| Compound | Space group | System | Functional | Remark | CBM effective mass [mₑ] | experiment |
|---|---|---|---|---|---|---|
| orthorhombic Pb₃F₅I | Cmc2₁ | [010], [100] shear strain component = +1.2% | DFT (PBEsol) | - | 0.82 | - |
| trigonal ZrSiC₂ | P3m1 | - | r2SCAN meta-GGA | doubtful | 0.76 | - |
| AlB5N3P3 | C2 | - | GFN1-xTB (tight binding) | - | 0.73 | - |
| Be3MgO4 | I-42m | - | DFT (PBE) | - | 0.47 | - |
| tetragonal BaSrCa₂Ti₄O₁₂ | I4/mmm | under biaxial strain of +3% in the (001) plane, other dimensions fixed | DFT (PBE) | - | 0.63 | - |
| wurtzite ZnS | P63mc | -3% uniaxial strain along [1-100] | GLLB-SC | - | 0.20 | unstrained ZnS (P63mc): electron mass = 0.28 m_e (experimental value quoted from Madelung's 1992 compilation) |
| trigonal MgZn₃O₄ | P3m1 | under biaxial strain of -3.6% in the (112̄0) plane, other dimensions fixed | AM05 | - | 0.24 | - |
| rhombohedral RbLuS₂ | R3̄m | - | revPBE+D3(BJ) | - | 0.50 | - |
| orthorhombic ZrTi₃O₈ | C222 | under uniaxial strain of +1% in the [010] direction | PBEsol+U | - | 0.74 | - |
| MgZn6O7 | Imm2 | - | PBE+D3(BJ) | - | 0.17 | - |
| Ti4Pt3NiGe4 | R3m | - | SCAN | - | 2.29 | - |
| cubic SrZrO₃ | Pm3̄m | - | TPSS | - | 0.50 | - |
| monoclinic HfZrGe₂O₈ | P2 | [010], [001] shear strain component = +3.38% | DFT (PBEsol) | - | 0.47 | - |
| Na2TiMoO6 | R3 | - | DFT-LDA | - | 0.83 | - |
| monoclinic ScInN₂ | Cm | - | DFT (PBEsol) | doubtful | 0.33 | - |
| Sr2HfTiO6 | P4/mmm | at 10 GPa | DFT (PBEsol) | doubtful | 0.62 | - |